Simulation summary

Crystal & Space group & Case & Functional & Result & lab value \\
\hline
FrUTaO₆ (francium uranium tantalum oxide) & #76 & no spin & r²SCAN & theoretical bandgap energy 2.10 eV & - \\
Na3SrAu & P4mm & - & r2SCAN+rVV10 & formation energy -0.24 eV atom⁻¹ & - \\
InBa₂SbSe₅ & #36 & - & HSE06+D3 & theoretical bandgap energy 1.50 eV & band gap = 1.92 eV (powder) \\
Sr₂Na₂TeS₄ & #12 & - & r²SCAN & total magnetic moment per atom 0.00 μB per atom & - \\
Li2WO4 & P21/c & window: 700 1400 & r²SCAN & Raman scattering efficiency of the strongest peak in the 700–1400 cm⁻¹ range 371.9 10⁻⁹ per cm and steradian; combined scattering efficiency of all Raman peaks from 700 to 1400 cm⁻¹ (longitudinal optical phonons omitted) 790.7 10⁻⁹ per cm and steradian; Raman area ratio A_peak/A_total (strongest peak within 700–1400 cm⁻¹ over full spectrum) 27 %; ω_max(Γ) without LO-TO splitting 857 cm⁻¹ & - \\
intermetallic YPdGa & #62 & - & PBE & theoretical density 7.36 g/cm³; E_compound − E_competing phases -62 meV/atom; cohesive energy (E_coh) 4.41 eV atom⁻¹; D(E_F) 0.62 per eV per atom & - \\
CuKCO₃ & #11 & - & HSE06 & theoretical minimum direct band gap 3.31 eV & - \\
InSeCl & R3m & - & HSE06 & theoretical minimum direct band gap 2.51 eV & - \\
Zn₂NBr & #33 & - & r²SCAN & theoretical Kane energy E_P of the lowest direct interband transition 0.07 eV & - \\
Pb2ZrTiO6 & R3 & - & G0W0@r2SCAN (with r2SCAN's spin-orbit coupling added) & theoretical direct bandgap E_g,dir (G0W0 with SOC) 3.92 eV; theoretical E_g,dir − E_g (G0W0+SOC) 0.00 eV & - \\
Ca2LuAsO6 & R-3 & - & r²SCAN & theoretical density 5.95 g/cm³; E_compound − E_competing phases 72 meV/atom; cohesive energy (E_coh) 5.68 eV atom⁻¹ & - \\
Li₂WO₄·H₂O & #1 & - & PBEsol & theoretical density 3.81 g/cm³ & - \\
NaSn₂P₂ (sodium tin phosphide) & #166 & - & r²SCAN & formation energy -0.28 eV atom⁻¹ & - \\
AcNbO₄ (actinium niobium oxide) & #88 & - & r²SCAN & theoretical density 6.94 g/cm³; E_compound − E_competing phases -105 meV/atom; cohesive energy (E_coh) 6.98 eV atom⁻¹ & - \\
Ca₃Mg₂Au₂P₄ (calcium magnesium gold phosphide) & #164 & - & r2SCAN+rVV10 & theoretical bandgap energy 0.00 eV & - \\
intermetallic Zr₂Nb₃Al & #166 & - & PBEsol & volume 19.0 Å³/atom & - \\